[PBE] Y2ZnO4 (R3m): electron effective mass = 0.39 electron masses
[r2SCAN] Cd2V2O7 (C2/m), biaxially strained by -3.6% in the (001) plane (remark: doubtful): electron effective mass = 1.73 electron masses
[PBE] AgLiTa2O6 (Cmmm), at 3 GPa: electron effective mass = 0.42 electron masses
[PBE] Y2Cl3 (C2/m) (remark: doubtful): electron effective mass = 1.50 electron masses
[WC] Ga3YN4 (Cm): electron effective mass = 0.16 electron masses
[rev-vdW-DF2] Ge4SSe2Te (Pm) (remark: doubtful): electron effective mass = 0.25 electron masses
[LDA] CdZn4S5 (I-4m2): electron effective mass = 0.16 electron masses
[PBE] ordered Cd0.25Zn0.75O (Amm2), at the lattice parameters of MgZn3O4: electron effective mass = 0.11 electron masses
[PBE] Mg2CdIn2SiO8 (Cm): electron effective mass = 0.26 electron masses
[LAK] Na2H8AsPO10 (Pm), at 9 GPa (remark: doubtful: the cell isn't fully relaxed): electron effective mass = 0.62 electron masses
[PBE] BaSrOSe (P4/mmm): electron effective mass = 0.39 electron masses
[r2SCAN] Al2S2Te (I41md), on the lattice of Ga2S2Te: electron effective mass = 0.54 electron masses
[r²SCAN+D3(BJ)] HfPtSe4 (P2/m): electron effective mass = 0.34 electron masses
[GLLB-SC] Cd4Pb2SeS5 (P3m1) (remark: doubtful): electron effective mass = 0.28 electron masses
[LDA] hieratite (K2SiF6): electron effective mass = 0.54 electron masses
[r2SCAN] SnPbZrTiO6 (Imm2) (remark: doubtful): electron effective mass = 1.04 electron masses
[PBEsol] YGaSc2Al2N6 (C2), at 6 GPa (remark: doubtful): electron effective mass = 0.39 electron masses
[PBEsol] RbSn2As3O12 (R-3), at the lattice parameters of RbSn2P3O12: electron effective mass = 0.41 electron masses
[PBE] Al3Sb2Bi (I-4m2): electron effective mass = 0.04 electron masses
[PBE+D3] anatase-type SnO2, biaxially strained by +2.4% in the (001) plane, cell otherwise fixed: electron effective mass = 0.22 electron masses; vs expt.: unstrained SnO2 (P42/mnm): electron mass 0.3 m_e (density-of-states)
[GLLB-SC] cubic BaSnO3, -0.5% uniaxial strain parallel to [001]: electron effective mass = 0.21 electron masses; vs expt.: BaSnO3 (cubic perovskite, Pm-3m): electron mass 0.19 m_e (doped, film, 300 K, FTIR free carrier absorption with Hall carrier concentration)
[PBEsol] RbHClF (Ima2): electron effective mass = 0.46 electron masses
[GLLB-SC] K3NaS2O8 (P-3m1), at 2.5 GPa: electron effective mass = 0.57 electron masses
[PBEsol] Pb2AlTaO6 (P4/mmm), biaxially strained by +1% in the (001) plane: electron effective mass = 0.44 electron masses
[PBEsol] AgSeVO5 (Pbcm), biaxially strained by -0.75% in the (100) plane (remark: doubtful): electron effective mass = 0.86 electron masses
[r2SCAN] In3Ga2Al3P8 (Cm), biaxially strained by -1.5% in the (001) plane (remark: doubtful): electron effective mass = 0.37 electron masses
[r2SCAN] Ga2AlSbAs2 (Cm): electron effective mass = 0.07 electron masses
[LDA] GeSi3O8 (Pmmm), at 5 GPa: electron effective mass = 0.53 electron masses
[PBE] W2MoO9 (Cmmm), +1.5% uniaxial strain parallel to [010] (remark: doubtful: the gap is so narrow that the bands may be inverted): electron effective mass = 0.23 electron masses
[rSCAN] CsLiO (Cmcm): electron effective mass = 0.46 electron masses
[LDA] ordered Mg0.5Zn0.5Te (P3m1), biaxially strained by +2.4% in the (0001) plane: electron effective mass = 0.12 electron masses
[LDA] ordered Ga0.25Al0.75N (P-43m), +5.4% shear deformation between [001] and [110]: electron effective mass = 0.40 electron masses